Crystal	Symmetry	Case	Functional	Remark	Result	experiment
MoNbS4	Pmmn	-	rVV10	-	calculated electronic band gap 0.00 eV	-
Ba2IrPtIn4	Amm2	+2% uniaxial strain along [010]	r²SCAN	-	volume per atom 26.7 Å^3/atom	-
Pd2B	Pnnm	+2.25% biaxial strain in the (001) plane, other dimensions held	GAM	-	DOS within ~0.2 eV of E_F 0.296 states/eV per atom	-
Sr3In2O6	I4/mmm	biaxially strained by +0.75% in the (001) plane	GGA-PBEsol	-	directional harmonic mean hole mass ⟨1/m_h*⟩⁻¹ 0.884 m_e; strain energy 1.117 meV/atom; mean biaxial stress (tension positive) 1.712 GPa	-
W2B	I4/mcm	-	r²SCAN+SOC	-	DOS within ~0.2 eV of E_F 0.518 states/eV per atom	-
CdSn2O2Br2	C2/m	-	DFT-LDA	-	volume per atom 20.7 Å^3/atom	-
Cu2SO3	P21/c	biaxially strained by -1.6% in the (010) plane	r²SCAN	-	electron effective mass 1.88 m_e	-
MnAu2Ag6	P-1	-	r²SCAN	-	DOS within ~0.2 eV of E_F 0.308 states/eV per atom; spin polarization near E_F -12.26 %; highest spin magnetic moment among all atomic sites 4.277 μB	-
Mo5S2Se4Te4	P3m1	-	rev-vdW-DF2	-	DOS within ~0.4 eV of E_F 0.534 states/eV per atom	-
ScMnSi	Pnma	-	PET-OMat-S (machine-learned potential)	without LO-TO splitting	maximum zone-center phonon frequency (no LO-TO splitting) 374 cm^-1	-
low cristobalite (SiO2)	-	-	DFT-LDA	-	volume per atom 11.9 Å^3/atom	volume 14.11 Å³/atom (10 K, diffraction)
Mg2Cd2SSe3	P3m1	-	GGA-PBEsol	-	volume per atom 26.3 Å^3/atom	-
Sn2ZrS3Te3	P3m1	-0.8% uniaxial strain along [11-20]	mTASK	-	calculated electronic band gap 0.00 eV	-
CuZrP2	P4/nmm	external pressure of 6 GPa	DFT-LDA	-	DOS within ~0.2 eV of E_F 0.321 states/eV per atom	-
NiCuAl2	P4/mmm	biaxially strained by +1% in the (001) plane	HSE	-	volume per atom 12.6 Å^3/atom	-
Ti4MnPd3	P4/mmm	-	r²SCAN	-	a 2.915 Å; c 13.98 Å; calculated density 7.910 g/cm^3; mean NN distance 2.668 Å	-
FeCo3Pd3	Imm2	-	GGA-PBEsol	-	magnetization M 1.29 μB/atom	-
BaEu4Y4	I4/mmm	-	SevenNet-0 (machine-learned potential)	-	elastic tensor component C44 8.92 GPa; Voigt-Reuss-Hill Poisson ratio ν_VRH 0.348; longitudinal sound velocity v_l (polycrystalline) 2.432 km s⁻¹; transverse elastic wave velocity in the polycrystal 1.174 km s⁻¹; Debye temperature from elastic wave velocities 116.0 K	-
Na2AgAsSeS3	Cm	-	MACE-MPA-0 (machine-learned potential)	without LO-TO splitting	maximum zone-center phonon frequency (no LO-TO splitting) 370 cm^-1	-
Ti6In2N	P4/mmm	-	DFT-LDA	-	DOS within ~0.2 eV of E_F 1.250 states/eV per atom	-
NbIrSi	F-43m	-	r²SCAN	-	G_H 92.10 GPa; E_VRH 242.1 GPa; elastic tensor component C11 311.2 GPa; elastic tensor component C12 170.4 GPa; elastic tensor component C44 110.3 GPa	-
C6H4ClNO	P21	external pressure of 1.5 GPa	rVV10	doubtful	directional harmonic mean hole mass ⟨1/m_h*⟩⁻¹ 3.897 m_e	-
In3Al2B2N7	I4mm	external pressure of 3 GPa	r²SCAN	-	calculated electronic band gap 0.00 eV	-
GaAl2P3	P3m1	-	GGA-PBEsol	without LO-TO splitting	maximum zone-center phonon frequency (no LO-TO splitting) 441 cm^-1	-